Simulation summary

HSE06 run on MgHf3As4 (space group Pm-3m) finished: Poisson's ratio (Hill average) = 0.251, longitudinal speed of sound in a polycrystal = 4.867 km/s, transverse speed of sound in a polycrystal = 2.807 km/s, elastic Debye temperature = 342.5 K
MACE-MPA-0 (machine-learned potential) run on Sb2Se5 (space group C2/c) (remark: without LO-TO splitting) finished: top optical phonon = 226 cm⁻¹
rev-vdW-DF2 run on monoclinic ordered In₀.₅Ga₀.₅S (space group Cm), fixed InGaSe₂ cell finished: mean distance to the nearest neighbour = 2.451 Å, mean distance from the S site to its 3 nearest neighbours = 2.519 Å
PBEsol+SOC run on rhombohedral Ag₃Au₃O₄ (space group R3̄m) finished: theoretical band gap = 0.0 eV
WC run on SrAlGaB2O7 (space group R3) finished: mean electron mass = 0.56 electron masses
PET-MAD-S 1.6 (machine-learned potential) run on CaSrSeTe (space group R3m) finished: lowest optical phonon at the zone centre (negative if imaginary) = 99.32 cm⁻¹
GGA-PBEsol run on rhombohedral YCdInO₄ (space group R3m) (remark: without LO-TO splitting) finished: top optical phonon = 609 cm⁻¹
LDA run on monoclinic WMoSiGe₃ (space group Cm) finished: energy of formation = -0.2 eV per atom
r²SCAN run on tetragonal SrZnSi₂N₄ (space group I4̄) finished: mean electron mass = 0.34 electron masses
LDA run on rhombohedral HgZn₃S₃Se (space group R3m) finished: energy of formation = -0.7 eV per atom
LDA run on tetragonal Co₂WAl (space group P4/mmm) finished: density of states within about 0.2 eV of the Fermi level = 0.458 states/eV per atom, mean Fermi velocity = 3.913 10⁵ m/s, shear modulus (Hill average) = 149.7 GPa, Young's modulus (Hill average) = 377.8 GPa, elastic constant C11 = 485.8 GPa, elastic constant C12 = 135.6 GPa
r²SCAN run on orthorhombic ordered W₀.₇₅Mo₀.₂₅ (space group Ama2) finished: energy of formation = 0.1 eV per atom
r²SCAN run on tetragonal NbPd₄ (space group I4/m), biaxial ε_∥ = -0.5%, (001) plane (remark: without LO-TO splitting) finished: top optical phonon = 199 cm⁻¹
optB88-vdW run on cubic Ga₄BiSb₃ (space group P4̄3m) finished: density of states within about 0.4 eV of the Fermi level = 0.077 states/eV per atom, energy of mixing from GaSb and GaBi in the F-43m structure = 5.664 meV/atom
r²SCAN run on trigonal Al₆P₂AsSb₃ (space group P3m1), biaxial ε_∥ = -1.5%, (112̄0) plane finished: lattice constant a = 4.094 Å, lattice constant c = 20.17 Å, density = 3.721 g/cm³, mean distance to the nearest neighbour = 2.466 Å, shortest distance from As to its first shell of neighbours = 2.447 Å, longest distance from As to its first shell of neighbours = 2.496 Å
GGA-PBEsol run on tetragonal W₃NbGeSi₇ (space group P4mm) finished: elastic constant C33 = 496.3 GPa, elastic constant C44 = 202.9 GPa, Poisson's ratio (Hill average) = 0.174, longitudinal speed of sound in a polycrystal = 7.024 km/s, transverse speed of sound in a polycrystal = 4.411 km/s, elastic Debye temperature = 603.0 K
r²SCAN run on zinc-blende indium nitride, biaxial ε_∥ = -0.8%, (001) plane finished: volume = 16 Å³ per atom [lab value: unstrained InN (P63mc): volume 15.39 Å³/atom (diffraction)]
r2SCAN+D3(BJ) run on trigonal ZrVBr₆ (space group P3̄1m) finished: largest spin moment on one atom = 2.513 μB
GFN1-xTB (tight binding) run on tetragonal ordered Ga₀.₂Al₀.₈P (space group I4̄), biaxial ε_∥ = -0.5%, (110) plane finished: energy relative to the unstrained cell = 0.393 meV/atom, mean in-plane stress, positive in tension = -0.612 GPa
MEAM (force field) run on orthorhombic Pd₃Cu₅ (space group Cmmm), uniaxial strain ∥ [001]: +1.6% finished: energy relative to the unstrained cell = 0.706 meV/atom, uniaxial stress, positive in tension = 1.163 GPa
r²SCAN run on D022 niobium trialuminide, biaxial ε_∥ = -1.6%, (110) plane finished: lattice constant a = 3.812 Å, lattice constant c = 8.441 Å, density = 4.708 g/cm³, mean distance to the nearest neighbour = 2.668 Å, shortest distance from Al to its first shell of neighbours = 2.668 Å, longest distance from Al to its first shell of neighbours = 2.844 Å [lab value: unstrained NbAl3 (D0_22, I4/mmm): a = 3.842, c = 8.604 Å (polycrystal, about 0.6 at.% Ni dissolved, X-ray diffraction); unstrained NbAl3 (tetragonal, I4/mmm): density 4.46 g/cm³ (theoretical density)]
GGA-PBEsol run on tetragonal Cs₃RbN₆Br₂ (space group P4), fixed Cs₃RbN₆I₂ cell finished: lowest optical phonon at the zone centre (negative if imaginary) = 29.14 cm⁻¹, mean electronic relative permittivity = 2.742, long-wavelength refractive index (mean over directions) = 1.656, birefringence (extraordinary less ordinary index) = -0.104
HSE06+D3(BJ) run on trigonal VHfS₃Se (space group P3m1) finished: net moment = 0.2 μB per atom
GGA-PBEsol run on tetragonal SrPbS₂ (space group P4/mmm) finished: theoretical band gap = 0.8 eV